DFT results

[the Boltzmann equation for a metal (on r2SCAN's electron-phonon coupling, with PBEsol's spin-orbit correction)] Li2NiSn [F-43m], spin-orbit: if heavy: phonon-limited resistivity at 300 K = 7.60 μΩ cm, phonon-limited resistivity at 300 K along the best direction in r2SCAN, with any correction for spin-orbit coupling = 7.60 μΩ cm, ratio of the highest to the lowest resistivity by direction in r2SCAN, with any correction for spin-orbit coupling = 1.00, mean free path of electrons at 300 K in r2SCAN, with any correction for spin-orbit coupling = 11.9 nm, Drude lifetime of the electrons at 300 K in r2SCAN, with any correction for spin-orbit coupling = 15.1 fs, resistivity at 300 K of a square wire 8 nm wide in r2SCAN, with any correction for spin-orbit coupling = 18.4 μΩ cm
[the Boltzmann equation for a metal (on r2SCAN's electron-phonon coupling, with PBEsol's spin-orbit correction)] Lu3GaN [Pm-3m], spin-orbit: if heavy: phonon-limited resistivity at 300 K = 25.59 μΩ cm, phonon-limited resistivity at 300 K along the best direction in r2SCAN, with any correction for spin-orbit coupling = 25.59 μΩ cm, ratio of the highest to the lowest resistivity by direction in r2SCAN, with any correction for spin-orbit coupling = 1.00, mean free path of electrons at 300 K in r2SCAN, with any correction for spin-orbit coupling = 8.4 nm, Drude lifetime of the electrons at 300 K in r2SCAN, with any correction for spin-orbit coupling = 15.8 fs, resistivity at 300 K of a square wire 8 nm wide in r2SCAN, with any correction for spin-orbit coupling = 55.0 μΩ cm
[phonons alone in PBEsol, with the spins held in order, at 300 K] Fe2MnGa [P4/mmm] (remark: relaxed again to a c axis 6% shorter than its try's): phonon-limited resistivity at 300 K = 20.94 μΩ cm, phonon-limited mean free path of electrons at 300 K = 6.1 nm
[phonons alone in r2SCAN, at 300 K] NiAlSi [P4/nmm], spin-orbit: if heavy: phonon-limited resistivity at 300 K = 9.22 μΩ cm, mean free path of electrons at 300 K in r2SCAN, with any correction for spin-orbit coupling = 11.6 nm
[phonons alone in PBEsol, with the spins held in order, at 300 K] CoPd3 [Pm-3m]: phonon-limited resistivity at 300 K = 4.04 μΩ cm, phonon-limited mean free path of electrons at 300 K = 42.5 nm
[the Boltzmann equation for a metal (on r2SCAN's electron-phonon coupling, with PBEsol's spin-orbit correction)] Lu5Sn3O [P63/mcm], spin-orbit: if heavy: phonon-limited resistivity at 300 K = 95.34 μΩ cm, phonon-limited resistivity at 300 K along the best direction in r2SCAN, with any correction for spin-orbit coupling = 68.02 μΩ cm, ratio of the highest to the lowest resistivity by direction in r2SCAN, with any correction for spin-orbit coupling = 1.75, mean free path of electrons at 300 K = 5.1 nm, Drude lifetime of the electrons at 300 K in r2SCAN, with any correction for spin-orbit coupling = 14.6 fs, resistivity at 300 K of a square wire 8 nm wide in r2SCAN, with any correction for spin-orbit coupling = 90.8 μΩ cm
[phonons alone in PBEsol, with the spins held in order, at 300 K] Mn3Al5 [I4/mmm]: phonon-limited resistivity at 300 K = 22.12 μΩ cm, phonon-limited mean free path of electrons at 300 K = 12.9 nm
[phonons alone in r2SCAN, at 300 K] Sc4BeB3O2 [P-6m2], spin-orbit: if heavy: phonon-limited resistivity at 300 K = 36.91 μΩ cm, mean free path of electrons at 300 K in r2SCAN, with any correction for spin-orbit coupling = 5.6 nm
[phonons alone in r2SCAN, at 300 K] LiSc5Zr3N9 [Imm2], spin-orbit: if heavy: phonon-limited resistivity at 300 K = 20.07 μΩ cm, mean free path of electrons at 300 K in r2SCAN, with any correction for spin-orbit coupling = 16.7 nm
[phonons alone in PBEsol, with the spins held in order, at 300 K] Fe2Al [P-3m1]: phonon-limited resistivity at 300 K = 7.96 μΩ cm, phonon-limited mean free path of electrons at 300 K = 14.8 nm
[phonons alone in PBEsol, with the spins held in order, at 300 K] FeCo6Ni [Fm-3m]: phonon-limited resistivity at 300 K = 2.59 μΩ cm, phonon-limited mean free path of electrons at 300 K = 57.1 nm
[phonons alone in r2SCAN, at 300 K] LiScNiGa [F-43m], spin-orbit: if heavy: phonon-limited resistivity at 300 K = 44.12 μΩ cm, mean free path of electrons at 300 K in r2SCAN, with any correction for spin-orbit coupling = 2.7 nm
[the Boltzmann equation for a metal (on r2SCAN's electron-phonon coupling, with PBEsol's spin-orbit correction)] ZrTaB4 [P6/mmm], spin-orbit: if heavy: phonon-limited resistivity at 300 K = 6.59 μΩ cm, phonon-limited resistivity at 300 K along the best direction in r2SCAN, with any correction for spin-orbit coupling = 6.18 μΩ cm, ratio of the highest to the lowest resistivity by direction in r2SCAN, with any correction for spin-orbit coupling = 1.23, mean free path of electrons at 300 K in r2SCAN, with any correction for spin-orbit coupling = 14.5 nm, Drude lifetime of the electrons at 300 K in r2SCAN, with any correction for spin-orbit coupling = 13.9 fs, resistivity at 300 K of a square wire 8 nm wide in r2SCAN, with any correction for spin-orbit coupling = 16.3 μΩ cm
[the Boltzmann equation for a metal (on r2SCAN's electron-phonon coupling, with PBEsol's spin-orbit correction)] Ta3GaAl [Cmmm], spin-orbit: if heavy: phonon-limited resistivity at 300 K = 18.57 μΩ cm, phonon-limited resistivity at 300 K along the best direction in r2SCAN, with any correction for spin-orbit coupling = 10.19 μΩ cm, ratio of the highest to the lowest resistivity by direction in r2SCAN, with any correction for spin-orbit coupling = 3.19, mean free path of electrons at 300 K in r2SCAN, with any correction for spin-orbit coupling = 11.7 nm, Drude lifetime of the electrons at 300 K in r2SCAN, with any correction for spin-orbit coupling = 20.7 fs, resistivity at 300 K of a square wire 8 nm wide in r2SCAN, with any correction for spin-orbit coupling = 20.3 μΩ cm
[the Boltzmann equation for a metal (on r2SCAN's electron-phonon coupling, with PBEsol's spin-orbit correction)] V2ReTc [Fm-3m], spin-orbit: if heavy: phonon-limited resistivity at 300 K = 10.86 μΩ cm, phonon-limited resistivity at 300 K along the best direction in r2SCAN, with any correction for spin-orbit coupling = 10.86 μΩ cm, ratio of the highest to the lowest resistivity by direction in r2SCAN, with any correction for spin-orbit coupling = 1.00, mean free path of electrons at 300 K in r2SCAN, with any correction for spin-orbit coupling = 17.7 nm, Drude lifetime of the electrons at 300 K in r2SCAN, with any correction for spin-orbit coupling = 23.4 fs, resistivity at 300 K of a square wire 8 nm wide in r2SCAN, with any correction for spin-orbit coupling = 31.2 μΩ cm
[the Boltzmann equation for a metal (on r2SCAN's electron-phonon coupling, with PBEsol's spin-orbit correction)] ScTaB4 [Immm], spin-orbit: if heavy: phonon-limited resistivity at 300 K = 7.91 μΩ cm, phonon-limited resistivity at 300 K along the best direction in r2SCAN, with any correction for spin-orbit coupling = 7.53 μΩ cm, ratio of the highest to the lowest resistivity by direction in r2SCAN, with any correction for spin-orbit coupling = 1.12, mean free path of electrons at 300 K in r2SCAN, with any correction for spin-orbit coupling = 28.3 nm, Drude lifetime of the electrons at 300 K in r2SCAN, with any correction for spin-orbit coupling = 33.2 fs, resistivity at 300 K of a square wire 8 nm wide in r2SCAN, with any correction for spin-orbit coupling = 31.0 μΩ cm
[phonons alone in r2SCAN, at 300 K] Mg3Rh4Al [Im-3m], spin-orbit: if heavy: phonon-limited resistivity at 300 K = 4.10 μΩ cm, mean free path of electrons at 300 K in r2SCAN, with any correction for spin-orbit coupling = 25.0 nm
[phonons alone in r2SCAN, at 300 K] Cu3Al [P6_3/mmc], spin-orbit: if heavy: phonon-limited resistivity at 300 K = 4.24 μΩ cm, mean free path of electrons at 300 K in r2SCAN, with any correction for spin-orbit coupling = 20.2 nm
[phonons alone in r2SCAN, at 300 K] Ti2Cu2Be15 [R-3m], spin-orbit: if heavy: phonon-limited resistivity at 300 K = 15.06 μΩ cm, mean free path of electrons at 300 K in r2SCAN, with any correction for spin-orbit coupling = 10.8 nm
[phonons alone in PBEsol, with the spins held in order, at 300 K] Fe3Pt [Pm-3n]: phonon-limited resistivity at 300 K = 6.35 μΩ cm, phonon-limited mean free path of electrons at 300 K = 36.6 nm
[phonons alone in r2SCAN, at 300 K] Sc3MgO [Pm-3m], spin-orbit: if heavy: phonon-limited resistivity at 300 K = 27.90 μΩ cm, mean free path of electrons at 300 K in r2SCAN, with any correction for spin-orbit coupling = 8.1 nm
[phonons alone in r2SCAN, at 300 K] Mg2ZrAlB8 [P6/mmm], spin-orbit: if heavy: phonon-limited resistivity at 300 K = 7.61 μΩ cm, mean free path of electrons at 300 K in r2SCAN, with any correction for spin-orbit coupling = 27.8 nm
[the Boltzmann equation for a metal (on r2SCAN's electron-phonon coupling, with PBEsol's spin-orbit correction)] Th4C3As [R-3m], spin-orbit: if heavy: phonon-limited resistivity at 300 K = 71.29 μΩ cm, phonon-limited resistivity at 300 K along the best direction in r2SCAN, with any correction for spin-orbit coupling = 49.43 μΩ cm, ratio of the highest to the lowest resistivity by direction in r2SCAN, with any correction for spin-orbit coupling = 12.50, mean free path of electrons at 300 K = 5.2 nm, Drude lifetime of the electrons at 300 K in r2SCAN, with any correction for spin-orbit coupling = 9.6 fs, resistivity at 300 K of a square wire 8 nm wide in r2SCAN, with any correction for spin-orbit coupling = 72.9 μΩ cm
[phonons alone in r2SCAN, at 300 K] C54 titanium disilicide [Fddd], spin-orbit: if heavy: phonon-limited resistivity at 300 K = 11.13 μΩ cm, mean free path of electrons at 300 K in r2SCAN, with any correction for spin-orbit coupling = 12.2 nm; vs expt.: resistivity = 16.9 μΩ cm (295 K)